Calculated properties

mercury(II) metavanadate (HgV2O6) (space group P-1, #2) was studied in r²SCAN, where its electronic dielectric constant equals 4.94.
Within HSE06, Ge3Se2Br2 (space group P2_1, #4) is found to have a calculated minimum direct band gap of 1.50 eV.
lead chlorofluoride (PbClF) (space group Pnma, #62) was studied in HSE06, where its volume per atom equals 22 Å^3/atom. In experiments on PbClF (P4/nmm), the volume is 20.31 Å³/atom (diffraction).
SrZnSi (space group P6_3/mmc, #194) was studied in r²SCAN, where its ρ(300 K) for 8 nm × 8 nm wire from r2SCAN equals 111.5 μΩ·cm.
pseudowollastonite-type barium germanate was studied in r²SCAN, where its formation enthalpy equals -2.5 eV per atom.
Within r2SCAN+rVV10, P2Se2S (space group C2, #5) is found to have an E_exf of 16.1 meV/Å².
Na6BiTeF (space group F-43m, #216) was studied in r²SCAN, where its volume per atom equals 25 Å^3/atom.
Within r²SCAN, V2O5 (space group Fdd2) is found to have a volume per atom of 18 Å^3/atom. Experimentally, V2O5 (Pmmn) has a volume of 12.65 Å³/atom (diffraction).
NaCuSe (space group P4/nmm, #129) was studied in HSE06, where its calculated electronic band gap equals 1.2 eV.
CaTiN2 (space group P4/nmm) was studied in a calculation of effective masses (r2SCAN on HSE06's structure, without spin-orbit coupling), where its mean hole effective mass m_h* equals 0.59 m₀, its m*_DOS,e equals 1.12 m₀, its m*_e along the lightest axis equals 0.23 m₀, its energy separation to the next conduction band at the CBM equals 1.72 eV, its density of states effective mass of holes m_dh equals 1.26 m₀ and its m_h* along the lightest direction equals 0.44 m₀.
In13N3 (space group R3m, #160) was studied in r2SCAN+rVV10, from the Fermi surface, where its average plasma frequency equals 5.54 eV.
Within r2SCAN with spin-orbit coupling, Ba2MgCl6 (space group Fm-3m, #225) is found to have a r2SCAN spin splitting at the valence band maximum of 0.000 meV, a r2SCAN-calculated Rashba SOC parameter α of the VB edge of 0.00 eV Å, a CBM spin splitting (r2SCAN) of 0.000 meV, a Rashba parameter at the conduction band minimum (r2SCAN) of 0.00 eV Å and a valley splitting at the valence band maximum (r2SCAN) of 0.000 meV.
Within r2SCAN+U, Li3Co5O10 (space group C2/m, #12) is found to have a magnetization M of 0.0 μB/atom.
Rb2CaMg(BO3)2 (space group P-3m1, #164) was studied in r2SCAN, on the structure from HSE06, of the electrons alone, at long wavelengths, where its n (r²SCAN) equals 1.696 and its r2SCAN birefringence equals 0.056.
lutetium oxyiodide (LuOI) (space group R-3m, #166) was studied in r2SCAN+rVV10, where its average sound velocity v_m equals 1.76 km/s, its fastest elastic wave speed in any crystal direction equals 4.01 km/s, its lowest elastic wave velocity along any direction equals 1.13 km/s, its characteristic acoustic impedance of the polycrystalline material equals 24.1 MRayl and its Cahill's glass limit of the phonon thermal conductivity at 300 K equals 0.44 W/mK.
Within r²SCAN, lithium aluminate (LiAlO2) (space group P4_12_12, #92) is found to have a strongest IR peak position (770–1250 cm⁻¹) of 810 1/cm, a fraction of the full-spectrum IR intensity in the strongest line between 770 and 1250 cm⁻¹ of 30 %, an IR intensity of the strongest mode between 770 and 1250 cm⁻¹ of 690 km/mol per formula unit and a volume-normalised total infrared band strength in the range 770–1250 cm⁻¹ of 24.84 km/mol per Å³.